DFT results

| Compound | Space group | Case | Theory | Atomic volume [Å^3/atom] | observed |
|---|---|---|---|---|---|
| skutterudite LaRu4Sb12 | - | - | r²SCAN | 24 | - |
| LiAg7Hf4(PO4)8 | P1 | - | r²SCANh | 14 | - |
| Rb4HgP2 | R-3m | - | r²SCAN | 40 | - |
| Cs2Ga2Sb2O7 | P-3m1 | - | r²SCAN | 20 | - |
| Ag2HgSiSe4 | I-42m | - | r²SCAN | 26 | - |
| Ca2CdTeO6 | P21/c | - | r²SCAN+rVV10 | 13 | - |
| bismuthyl nitrate | Aem2 | - | r²SCAN+rVV10 | 13 | - |
| SrCd3O4 | Cmmm | - | HSE | 14 | - |
| tilasite (CaMg(AsO4)F) | - | - | r²SCAN+rVV10 | 12 | volume 12.11 Å³/atom (diffraction) |
| Ca(VO)2(PO4)2 | Fdd2 | - | r²SCAN+U | 11 | volume 11.15 Å³/atom (293 K, diffraction) |
| ScOsSi | Pnma | - | r²SCAN | 16 | - |
| Zr10C9 | C2/c | - | r²SCAN | 14 | - |
| ordered InSb0.75As0.25 | I-42m | - | r²SCAN+rVV10 | 33 | - |
| Ni2SbTe | P-6m2 | - | LDA | 17 | - |
| SrRh6As4 | P-6m2 | - | r²SCAN | 16 | volume 15.66 Å³/atom (diffraction) |
| Fe3Ga2Si4 | Cmcm | - | r²SCAN | 12 | - |
| CaSn2O5 | Cmcm | - | r²SCAN | 14 | - |
| Ag2MgSiSe4 | Pc | - | HSE | 25 | - |
| Ti5Ta2Nb5 | C2/m | - | r²SCAN | 18 | - |
| CdIn4P4Se | R3m | - | r²SCAN+rVV10 | 26 | - |
| W | Im-3m | - | r²SCAN | 16 | volume 15.85 Å³/atom (298 K, diffraction) |
| Ti3Co5 | Cmmm | no spin | r²SCAN | 12 | - |
| La2FeGaO6 | P21/c | - | r²SCAN | 12 | - |
| Ruddlesden-Popper Ca4Ti3O10 | - | - | r²SCAN+rVV10 | 12 | - |